DFT results

| Formula | Space group | Case | Method | Remark | Result | experiment |
|---|---|---|---|---|---|---|
| C54-TiSi2 | - | - | GGA-PBE | - | unit-cell parameter a 4.802 Å; unit-cell edge length b 8.262 Å; lattice parameter c 8.567 Å; calculated density 4.066 g/cm³; nearest-neighbor distance averaged over all atoms 2.542 Å; minimum distance from Si to its nearest neighbors 2.534 Å | a = 4.8, b = 8.27, c = 8.55 Å (quoted from Rosenkranz and Frommeyer, on the paper's own axes), density 4.07 g/cm³ |
| YSc2InN4 | Cm | +0.5% uniaxial strain along [100] | PET-OMAD-S (machine-learned potential) | - | atomic volume 12.3 Å³ per atom | - |
| Mn3Rh3Sn2 | P4mm | - | GGA-PBE | - | calculated band gap E_g 0.00 eV | - |
| Li2Pt | P63/mmc | - | DFT-LDA | - | DOS within ~0.2 eV of E_F 0.145 states/eV per atom | - |
| Rb2Sn2O3 | R-3m | lattice parameters set to K2Sn2O3 values | r²SCAN | - | calculated minimum vertical band gap 1.032 eV | - |
| In2Ga3N5 | R3m | biaxial ε_∥ = -1.2%, (0001) plane | SevenNet-0+D3(BJ) (machine-learned potential) | - | ΔE vs. the undeformed cell 3.723 meV atom⁻¹; average in-plane stress (σ_xx + σ_yy)/2 (tensile > 0) -3.845 GPa | - |
| InAlAsSb | Pmm2 | - | PET-OMAD-S (machine-learned potential) | - | formation energy -0.17 eV/atom | - |
| SrMnSbF | P4/nmm | - | GGA-PBE | - | largest local magnetic moment (spin contribution) 4.286 μ_B | - |
| MgCdZn2O4 | Cm | uniaxial [010] strain of -3% | GGA-PBEsol | - | ΔE vs. the undeformed cell 3.783 meV atom⁻¹; applied uniaxial stress (σ > 0 for tension) -3.088 GPa | - |
| Al2InGa3As6 | P31m | - | MACE-MPA-0 (machine-learned potential) | - | minimum optical phonon frequency ω_min at the Γ point (imaginary modes negative) 58.85 cm-1 | - |
| InTiCN | R3m | - | PET-MAD-S 1.6 (machine-learned potential) | - | atomic volume 11.5 Å³ per atom | - |
| Fe2Co3Pt | Cmmm | - | GGA-PBEsol | - | first-shell Pt bond distance (max.) 2.857 Å | - |
| Co4B3 | C2/c | uniaxial [100] strain of +0.5% | PET-OMat-S (machine-learned potential) | - | atomic volume 8.3 Å³ per atom | - |
| SrMn2As2 | P-3m1 | ferromagnetic configuration | HSE03 | - | calculated band gap E_g 0.00 eV | - |
| NbCo | P-6m2 | - | optB88-vdW | - | net magnetic moment μ 0.25 μB/atom | - |
| Sb2Te3 | R-3m | - | CHGNet 0.3.0+D3(BJ) (machine-learned potential) | - | minimum optical phonon frequency ω_min at the Γ point (imaginary modes negative) 14.52 cm-1 | - |
| MnLaYO4 | I4mm | lattice parameters set to MgLaYO4 values | GGA-PBE | - | nearest-neighbor distance averaged over all atoms 2.061 Å; avg. NN distance at the Mn site (6 neighbors) 2.033 Å | - |
| Ga2Al2P3As | Amm2 | shear strain of +5.4% between the [001] and [010] directions | PBEsol+D3(BJ) | doubtful: the result may have an error that comes from the set-up or the analysis | electron effective mass 0.31 m₀ | - |
| HfZr6TiN8 | P2/m | - | r²SCAN | - | minimum distance from N to its nearest neighbors 2.214 Å; first-shell N bond distance (max.) 2.323 Å | - |
| LaY3O6 | P3m1 | - | r²SCAN | - | calculated band gap E_g 4.56 eV | - |
| TiSnS3Se | P3m1 | - | DFT-LDA | - | Voigt–Reuss–Hill shear modulus 27.73 GPa; VRH Young's modulus 68.86 GPa; C11 148.0 GPa; C12 36.59 GPa; C13 16.85 GPa; C33 41.80 GPa | - |
| TaTe4 | P4/mcc | biaxial ε_∥ = -2.4%, (001) plane | GGA-PBE | without LO-TO splitting | highest optical phonon frequency at Γ 178 cm-1 | - |
| CdFeCr4S8 | F-43m | - | GGA-PBEsol | not the ground state | DOS within ~0.4 eV of E_F 0.439 states/eV per atom; spin polarization near E_F -25.80 %; largest local magnetic moment (spin contribution) 3.186 μ_B | - |
| Sc4AlN5 | R-3m | biaxial ε_∥ = -1.2%, (0001) plane | PET-OMAD-S (machine-learned potential) | - | atomic volume 10.4 Å³ per atom | - |
| Zn4TeSeS2 | Cm | - | GGA-PBEsol | - | electron effective mass 0.13 m₀ | - |
| ZrSi3O8 | C2 | - | GGA-PBEsol | - | atomic volume 17.8 Å³ per atom | - |
| NaTaO3 | Cmcm | - | GGA-PBE | - | atomic volume 17.2 Å³ per atom | NaTaO3 (Pnma): volume 12.54 Å³/atom (diffraction) |
| A15 V3Si | Pm-3n | -0.5% biaxial strain in the (111) plane | GGA-PBEsol | without LO-TO splitting | highest optical phonon frequency at Γ 360 cm-1 | - |
| orthorhombic AgInS2 | - | - | SevenNet-l3i5 (machine-learned potential) | - | formation energy -0.44 eV/atom | - |
| PbSi5C2Ge4 | Cm | - | r²SCAN | - | formation energy 0.29 eV/atom | - |
| Fe7Pd | Cmmm | - | CHGNet 0.3.0 (machine-learned potential) | - | atomic volume 12.3 Å³ per atom | - |
| ScBiRu2O6 | R3 | - | GGA-PBE | - | DOS within ~0.2 eV of E_F 0.551 states/eV per atom; spin polarization near E_F -56.12 %; largest local magnetic moment (spin contribution) 0.750 μ_B | - |